Task: estimate the PBE result for Ni3Fe (space group I4/mmm).
Answer: atomic volume 11.1 A^3/atom
Experimentally, Ni3Fe (Pm-3m) has a volume of 11.14 Å³/atom (diffraction).

Task: estimate the PBE result for Mn11In4Sn (space group P2/m).
Answer: E_f 0.27 eV atom⁻¹

Q: What does PBE0@PBE give for CsNaF2 (space group R-3m)?
A: The calculated minimum direct band gap is 8.642 eV.

Task: estimate the LDA result for GaAlSe3 (space group R-3).
Answer: Hill shear modulus 29.85 GPa, VRH Young's modulus 79.67 GPa, elastic constant C11 135.1 GPa, elastic constant C12 63.17 GPa, elastic constant C13 47.48 GPa and elastic constant C33 136.8 GPa

Q: What does PBEsol give for beta-Zn2V2O7 (space group C2/m) (+3% biaxial strain in the (010) plane) (remark: doubtful)?
A: The m_h* (harmonic average over directions) is 2.582 m0.

Task: estimate the PBE result for WCr3O8 (space group Pm) ((001) biaxial strain, ε = -1%).
Answer: calculated energy band gap 0.00 eV

Task: estimate the SevenNet-0 (machine-learned potential) result for Sm2NbVO8 (space group I-4).
Answer: Hill shear modulus 36.43 GPa, VRH Young's modulus 99.54 GPa, elastic constant C11 192.4 GPa, elastic constant C12 118.1 GPa, elastic constant C13 82.11 GPa and elastic constant C33 175.3 GPa

Task: estimate the LDA result for Sr2ZrTiO6 (space group Amm2).
Answer: calculated energy band gap 2.29 eV

Q: What does HSE06@PBE give for Sn2GeSiO8 (space group I-4)?
A: The calculated energy band gap is 3.39 eV.

Task: estimate the r2SCAN result for a sheet of Ga4SeS3 (-0.8% uniaxial strain in its plane, at right angles to a shortest lattice vector) (remark: doubtful).
Answer: electron affinity χ 3.61 eV

Q: What does PBEsol give for Hg8S5Se3 (space group P3m1) (+1.6% axial strain in the [0001] direction)?
A: The strain energy E_s is 1.337 meV atom⁻¹ and the uniaxial stress (tension positive) is 1.031 GPa.

Task: estimate the PBE result for cubic calcium fluoride.
Answer: average high-frequency dielectric constant 2.297
In experiments on it, the electronic permittivity is 2.05 (fluorite, 300 K, FT-IR reflectivity and transmittance with Lorentz fit).